Simulation summary

Q: What does LDA give for a monoclinic Tl<sub>2</sub>HSBr(100) slab in P2<sub>1</sub>/m (6.0 Å film) (remark: doubtful: it includes the strain energy of another functional's geometry)?
A: The surface energy is 0.19 J/m2.

Q: What does r²SCAN+D3(BJ) give for a 2D sheet of rhombohedral vanadium ditelluride in R3m (4 layers)?
A: The largest spin moment on one atom is 1.240 μB.

Task: estimate the GGA-PBEsol result for black orthorhombic cesium lead iodide.
Answer: formation energy -1.22 eV/atom
Experimentally, CsPbI3 (Pnma) has a formation enthalpy of -538.9 kJ/mol, or -1.117 eV/atom (solution calorimetry in DMSO).

Task: estimate the SCAN result for a neutral Mg vacancy (12-fold site) in BaMg2 in P63/mmc (36-atom cell).
Answer: density of states within about 0.4 eV of the Fermi level 0.793 states/eV per atom

Task: estimate the r²SCAN result for orthorhombic Ba<sub>4</sub>SbS<sub>2</sub> in Cmcm.
Answer: lattice constant a 4.728 Å, lattice constant b 14.99 Å, lattice constant c 15.31 Å, density 4.501 g/cm³, mean distance to the nearest neighbour 3.162 Å and shortest distance between two atoms 3.073 Å

Task: estimate the BEEF-vdW result for a (010)-oriented film of TiNi<sub>5</sub> (about 10 Å thick).
Answer: density of states within about 0.2 eV of the Fermi level 1.136 states/eV per atom

Q: What does r²SCAN give for the (0001) surface of Ag4Cu in R-3m (11.4 Å film)?
A: The work function is 4.52 eV.

Q: What does HSE give for the (010) surface of Zr3Pt3ZnAl2 in Amm2 (12.2 Å film)?
A: The density of states within about 0.2 eV of the Fermi level is 0.466 states/eV per atom.

Q: What does GGA-PBEsol give for tetragonal Ru<sub>3</sub>FeGa<sub>2</sub> in P4/mmm?
A: The density of states within about 0.4 eV of the Fermi level is 0.775 states/eV per atom and the largest spin moment on one atom is 2.403 μB.

Task: estimate the optB88-vdW result for a Cl<sub>S</sub> center (site 7 of 10) in monoclinic Ta<sub>3</sub>NbMoS<sub>10</sub> in Cm (1 in 30) (remark: doubtful: it includes the strain energy of another functional's geometry).
Answer: substitution energy -0.56 eV

Task: estimate the EAM (force field) result for Mg2Au4AgAl in R-3m.
Answer: elastic constant C11 156.7 GPa, elastic constant C12 95.97 GPa, elastic constant C13 75.97 GPa, elastic constant C33 177.2 GPa and elastic constant C44 12.63 GPa

Q: What does optB88-vdW give for a cubic Rh<sub>2</sub>ZnGe(110) slab in Fm-3m (8.4 Å film) (remark: doubtful: it includes the strain energy of another functional's geometry)?
A: The surface energy is 1.17 J/m2.

Task: estimate the N12 result for the (010) surface of Sn2GeSi in Pm (14.8 Å film, hydrogen-capped).
Answer: ionization energy 4.21 eV

Task: estimate the r²SCAN result for a trigonal MgYPt<sub>2</sub>Si<sub>2</sub>(11-20) slab in P-3m1 (10.5 Å film).
Answer: work function 4.25 eV

Task: estimate the GGA-PBEsol result for an orthorhombic Ca<sub>6</sub>Zn<sub>5</sub>Ga(010) slab in Cmmm (7.6 Å film) (remark: doubtful).
Answer: density of states within about 0.2 eV of the Fermi level 0.863 states/eV per atom

Task: estimate the r²SCAN result for cubic Co<sub>3</sub>NiMn<sub>4</sub> in Im-3m (remark: doubtful).
Answer: energy of mixing from NiMn and CoMn in the Pm-3m structure -17.01 meV/atom

Q: What does GGA-PBEsol give for rhombohedral CoCu<sub>2</sub>Al<sub>4</sub> in R-3m?
A: The transverse speed of sound in a polycrystal is 3.415 km/s and the elastic Debye temperature is 478.8 K.

Q: What does HSE give for a Ga<sub>W</sub> center in monoclinic tungsten diarsenide in C2/m (1 in 12) (remark: doubtful: it includes the strain energy of another functional's geometry)?
A: The substitution energy is 1.68 eV.

Task: estimate the r²SCAN+D3(BJ)-ATM result for a Zn<sub>Ga</sub> center in tetragonal Mg<sub>2</sub>Rh<sub>5</sub>GaB<sub>2</sub> in P4/mbm (1 in 4).
Answer: substitution energy 0.76 eV

Task: estimate the PBEsol+D3 result for a sheet of MgCd2Cl6.
Answer: electron affinity 3.74 eV

Task: estimate the LDA result for a Si<sub>Ge</sub> center in cubic V<sub>7</sub>Ge in Pm-3 (1 in 4).
Answer: density of states within about 0.4 eV of the Fermi level 1.064 states/eV per atom

Task: estimate the r²SCAN+D3(BJ) result for a tetragonal Zn<sub>3</sub>Al(110) slab in P4/mmm (7.8 Å film).
Answer: surface energy 1.33 J/m2

Task: estimate the GGA-PBEsol result for tetragonal LaCuZnGa<sub>2</sub> in I-4m2.
Answer: formation energy -0.49 eV/atom

Task: estimate the PET-OMAD-S (machine-learned potential) result for a rhombohedral Sn<sub>2</sub>Ge<sub>3</sub>SeTe<sub>4</sub>(11-20) slab in R3m (6.5 Å film) (remark: doubtful: the cell's symmetry or starting geometry may have kept it from a lower structure).
Answer: surface energy 0.49 J/m2

Q: What does HSE give for trigonal GaAl<sub>2</sub>N<sub>2</sub>P in P3m1?
A: The density of states within about 0.2 eV of the Fermi level is 0.043 states/eV per atom.

Q: What does PET-MAD-S 1.6 (machine-learned potential) give for monoclinic InAl<sub>3</sub>P<sub>2</sub>As<sub>2</sub> in Cm?
A: The elastic Debye temperature is 376.7 K.

Q: What does PET-OMAD-S (machine-learned potential) give for Rb2PdBr4Cl2 in I4/mmm?
A: The volume is 29.4 Å³/atom.

Task: estimate the HISS result for a trigonal SrFeO<sub>6</sub>I(11-20) slab in P312 (7.8 Å film) (remark: not the ground state).
Answer: net magnetic moment 0.41 μB/atom

Task: estimate the r²SCAN result for Ni substituting for Pd in PdSe2 in Pa-3 (1 in 8).
Answer: lattice constant a 6.199 Å, mean distance from the doped site to its 6 nearest neighbours 2.493 Å and change in volume per atom -1.835 %

Q: What does r²SCAN+rVV10 give for tetragonal Mn<sub>4</sub>Fe<sub>2</sub>Pd<sub>2</sub>Co<sub>3</sub>Ni in I4mm (remark: doubtful: it includes the strain energy of another functional's geometry)?
A: The energy of mixing from Mn2FePdNi2 and Mn2FePdCo2 in the P4mm structure is -23.93 meV/atom.

Task: estimate the HSE result for a neutral O<sub>i</sub> center in monoclinic Pb<sub>6</sub>Cd<sub>2</sub>SeTe<sub>7</sub> in Pm (32-atom cell, from the pure elements) (remark: doubtful: it includes the strain energy of another functional's geometry).
Answer: formation energy -0.40 eV

Task: estimate the r²SCAN result for a neutral V<sub>Ba</sub> center in orthorhombic BaZnCl<sub>4</sub> in Pbcn (24-atom cell).
Answer: mean outward shift of the defect site's first shell of neighbours 0.025 Å and largest shift of a host atom 0.269 Å